As measured, Sr2VO4 (I4/mmm) has an electronic permittivity of 5.93 (tetragonal K2NiF4-type, ceramic, 13 K, infrared reflectivity).
Q: What does r2SCAN+U shifted to the HSE06 gap give for α-Sr2VO4 in I4/mmm?
A: The n(0) is 2.07, the ion-clamped dielectric constant is 4.27, the n(589 nm) is 2.13, the long-wavelength birefringence is 0.107, the 589 nm birefringence is 0.119 and the direct absorption edge (α = 1 μm⁻¹) is 4.43 eV.